Simulation summary

We ran r²SCAN+rVV10 on orthorhombic LiSrBi (Pnma) and found that its phonon free energy Fph(50 K) is 27 meV/atom, its phonon free energy Fph(100 K) is 21 meV/atom, its phonon free energy Fph(200 K) is -4 meV/atom, its phonon free energy Fph(298 K) is -40 meV/atom, its phonon free energy Fph(600 K) is -192 meV/atom and its phonon free energy Fph(1000 K) is -454 meV/atom. When orthorhombic Ba₂YScS₅ (Cmc2₁) is calculated with r²SCAN+rVV10 and r²SCAN, the vibrational frequency with the highest IR intensity is 198 cm^-1, the maximum IR mode intensity is 564 km/mol, the summed IR intensity ΣI_IR is 4402 km/mol and the maximum polar LO phonon wavenumber is 409 cm^-1. When BaCrSi4O10 (P4/ncc) is measured, the volume is 14.23 Å³/atom (diffraction). We ran r²SCAN+U on gillespite-type BaCrSi₄O₁₀ and found that its atomic volume is 14.4 Å3/atom. We ran HSE06 on ZnMnIrO6 (P-31c) and found that its electronic part of the relative permittivity (εel) is 9.11, its refractive index is 3.02, its linear birefringence is 0.823, its reflectance in the transparent region below the gap is 0.252 and its electronic polarizability volume is 16.3 Å³ per formula unit. When tetragonal PdGaCrO₆ (P4₂nm) (at 600 K) is calculated with r2SCAN, the κL is 7.8 W/mK, the monoisotopic lattice thermal conductivity is 7.8 W/mK, the lattice thermal conductivity at a grain size of 100 nm is 5.6 W/mK, the lattice component of thermal diffusivity is 2.0 mm²/s, the constant-volume heat capacity is 3.81 MJ/(m³ K) and the Cv-weighted anharmonic phonon linewidth as % of frequency is 3.1. When orthorhombic BaSrZnP₂ (Cmc2₁) (at 300 K) is calculated with r²SCAN+rVV10, the median mean free path Λ of thermal energy carriers is 20 nm, the median phonon group velocity (heat-carrying modes) is 2.2 km/s and the median phonon scattering time for heat-carrying modes is 8.9 ps. When RuOF3 (P212121) (at 300 K) is calculated with r2SCAN, the cubic anharmonicity of the forces at classical thermal amplitudes as a percentage of the harmonic term is 15, the percent 4-phonon contribution to τ⁻¹ of heat-carrying phonons is 11 and the coherences' conductivity κC as a percentage of total lattice thermal conductivity is 5. We ran r²SCAN with spin–orbit coupling on monoclinic ordered Cd₀.₅Zn₀.₅Te (Cm) and found that its σ/τ at zero doping and T = 600 K is 2.4e-05 ×10¹⁸ per Ω m s and its σ/τ at zero doping and T = 900 K is 0.0022 ×10¹⁸ per Ω m s. When EuBi2O4Br (P4/mmm) (at 600 K) is calculated with r2SCAN, the median speed of heat-carrying phonons along the lowest-κ direction is 1.6 km/s and the median phonon lifetime (heat-carrying modes, minimum-κ direction) is 25 ps. When BaAu2O2 (I41/amd) is calculated with HSE06, the electronic part of the relative permittivity (εel) is 5.42, the refractive index is 2.33, the linear birefringence is 0.014, the reflectance in the transparent region below the gap is 0.159 and the electronic polarizability volume is 13.6 Å³ per formula unit. When Cs3Tb2Br9 (R-3c) is calculated with r²SCAN+rVV10, the average on-site force constant of Cs is 17 N/m, the average on-site force constant of Tb is 158 N/m and the average on-site force constant of Br is 55 N/m. We ran r²SCAN with spin–orbit coupling on electrons in LiHoS2 (R-3m) and found that its Seebeck coefficient S at T = 900 K and doping concentration 1e+18 cm⁻³ is -660 μV/K, its Seebeck coefficient S at T = 900 K and doping concentration 1e+19 cm⁻³ is -462 μV/K, its Seebeck coefficient S at T = 900 K and doping concentration 1e+20 cm⁻³ is -268 μV/K and its Seebeck coefficient S at T = 900 K and doping concentration 1e+21 cm⁻³ is -104 μV/K. We ran r2SCAN on orthorhombic FeB (Cmcm) (at 600 K) and found that its median mean free path Λ of thermal energy carriers is 49 nm, its median phonon group velocity (heat-carrying modes) is 4.3 km/s and its median phonon scattering time for heat-carrying modes is 11 ps. When orthorhombic NaTa₃N₅ (Cmcm) is calculated with r²SCAN with spin–orbit coupling (remark: The undoped crystal's own electrons and holes change the coefficient by 10 μV/K or more up to 10²¹ per cm³ at 300 K, up to 10²¹ at 600 K and up to 10²¹ at 900 K, and the second set's often at heavier doping and lower temperature too. Those values hang on the overlap, and on giving electrons and holes the same relaxation time. r2SCAN can close a real gap. HSE06 gives these bands no gap), the S (undoped, τ ∝ 1/DOS, 300 K) is 9 μV/K, the S (undoped, τ ∝ 1/DOS, 600 K) is 17 μV/K and the S (undoped, τ ∝ 1/DOS, 900 K) is 25 μV/K. We ran r2SCAN on Sm3Si6N11 (P4bm) (remark: signs depend on the cell's orientation) and found that its electronic contribution to the electro-optic coefficient r13 is -0.59 pm/V, its electronic contribution to the electro-optic coefficient r33 is 0.46 pm/V and its electronic contribution to the electro-optic coefficient r51 is -0.62 pm/V. We ran r2SCAN on monoclinic CaMoN₃ (C2/m) and found that its phonon free energy Fph(50 K) is 73 meV/atom, its phonon free energy Fph(100 K) is 72 meV/atom, its phonon free energy Fph(200 K) is 64 meV/atom, its phonon free energy Fph(298 K) is 48 meV/atom, its phonon free energy Fph(600 K) is -33 meV/atom and its phonon free energy Fph(1000 K) is -196 meV/atom. We ran HSE06 with spin–orbit coupling on holes in Ba5ZrN4F2 (Amm2) and found that its Seebeck coefficient S at T = 900 K and doping concentration 1e+18 cm⁻³ is 715 μV/K, its Seebeck coefficient S at T = 900 K and doping concentration 1e+19 cm⁻³ is 517 μV/K, its Seebeck coefficient S at T = 900 K and doping concentration 1e+20 cm⁻³ is 321 μV/K and its Seebeck coefficient S at T = 900 K and doping concentration 1e+21 cm⁻³ is 147 μV/K. When orthorhombic antiperovskite Sr₃SiO is calculated with r²SCAN+rVV10, the per cent change in a-axis length for a unit-cell volume change of 1 per cent is 0.38, the percent change in lattice parameter b per 1% change in volume is 0.34 and the percent change in lattice parameter c per 1% change in volume is 0.29. We ran r²SCAN with spin–orbit coupling on conduction-band electrons in triclinic Ca₂(SO₃)(SO₄) (P1̄) and found that its Seebeck coefficient S at T = 300 K and doping concentration 1e+18 cm⁻³ is -636 μV/K, its Seebeck coefficient S at T = 300 K and doping concentration 1e+19 cm⁻³ is -438 μV/K, its Seebeck coefficient S at T = 300 K and doping concentration 1e+20 cm⁻³ is -246 μV/K and its Seebeck coefficient S at T = 300 K and doping concentration 1e+21 cm⁻³ is -86 μV/K. When M-type LuTaO₄ is calculated with r2SCAN, the hole Fröhlich parameter αh is 4.12, the Eb (hole polaron) is 295 meV and the mean longitudinal optical phonon energy is 67 meV. When hexagonal AlSe (P6₃/mmc) is calculated with r²SCAN+rVV10, the Al-projected mean phonon frequency is 291 cm^-1 and the Se-projected mean phonon frequency is 144 cm^-1. When mobile holes (h⁺) in tetragonal BaScSe₂F (P4/mmm) is calculated with HSE06 with spin–orbit coupling, the peak thermoelectric power factor per relaxation time at 300 K is 6.8 ×10¹⁰ W/(m K² s), the peak thermoelectric power factor per relaxation time at 600 K is 26 ×10¹⁰ W/(m K² s) and the peak thermoelectric power factor per relaxation time at 900 K is 50 ×10¹⁰ W/(m K² s). When conduction-band electrons in rhombohedral InGeTe₃ (R3̄) is calculated with HSE06 with spin–orbit coupling, the peak thermoelectric power factor per relaxation time at 300 K is 16 ×10¹⁰ W/(m K² s), the peak thermoelectric power factor per relaxation time at 600 K is 35 ×10¹⁰ W/(m K² s) and the peak thermoelectric power factor per relaxation time at 900 K is 47 ×10¹⁰ W/(m K² s). We ran r²SCAN+rVV10 on orthorhombic Ga₂Te₃ (Imm2) (at 600 K) and found that its lattice thermal conductivity along the a axis is 2.9 W/mK, its lattice thermal conductivity along [010] is 1.4 W/mK and its lattice thermal conductivity along the c axis is 1.2 W/mK. When conduction-band electrons in cubic Y₂O₃ is calculated with r²SCAN with spin–orbit coupling, the Seebeck coefficient S at T = 900 K and doping concentration 1e+18 cm⁻³ is -568 μV/K, the Seebeck coefficient S at T = 900 K and doping concentration 1e+19 cm⁻³ is -371 μV/K, the Seebeck coefficient S at T = 900 K and doping concentration 1e+20 cm⁻³ is -186 μV/K and the Seebeck coefficient S at T = 900 K and doping concentration 1e+21 cm⁻³ is -61 μV/K. When monoclinic NaVO₂F₂ (P2₁) is calculated with HSE06, the electronic part of the relative permittivity (εel) is 2.99, the refractive index is 1.73, the linear birefringence is 0.458, the reflectance in the transparent region below the gap is 0.072 and the electronic polarizability volume is 7.24 Å³ per formula unit. When tetragonal CaZnNiF₆ (P4₂nm) is calculated with r²SCAN+U and HSE06, the maximum polar LO phonon wavenumber is 528 cm^-1. When monoclinic CuPdF₄ (P2₁/c) (at 300 K) is calculated with r²SCAN+rVV10, the median heat-carrier speed in the most thermally conductive direction is 2.0 km/s and the median phonon scattering time for heat-carrying modes in the direction of best heat conduction is 3.1 ps. When orthorhombic Gd₇YO₁₂ (I2₁2₁2₁) (at 300 K) is calculated with r2SCAN, the phonon thermal conductivity in the a direction inside one 100 nm grain is 4.3 W/mK, the b-axis lattice thermal conductivity of a single 100 nm grain is 4.3 W/mK and the lattice thermal conductivity along the c axis within a single 100 nm grain is 4.2 W/mK. We ran r2SCAN on hexagonal CaBi₄Si₃O₁₃ (P6₃) (at 300 K) and found that its κL is 1.0 W/mK, its monoisotopic lattice thermal conductivity is 1.0 W/mK, its lattice thermal conductivity at a grain size of 100 nm is 0.97 W/mK, its lattice component of thermal diffusivity is 0.44 mm²/s, its constant-volume heat capacity is 2.27 MJ/(m³ K) and its Cv-weighted anharmonic phonon linewidth as % of frequency is 6.8. We ran HSE06 with spin–orbit coupling on K2CuVSe4 (Fddd) and found that its intrinsic carrier concentration at 900 K is 4.9e+15 cm^-3. We ran r²SCAN+rVV10 on Cd4TeSe3 (Pmm2) and found that its Se a-axis RMS displacement at 298 K is 0.129 Å, its u_rms(Se) along b at 298 K is 0.130 Å and its rms thermal displacement of Se atoms parallel to c at 298 K is 0.138 Å.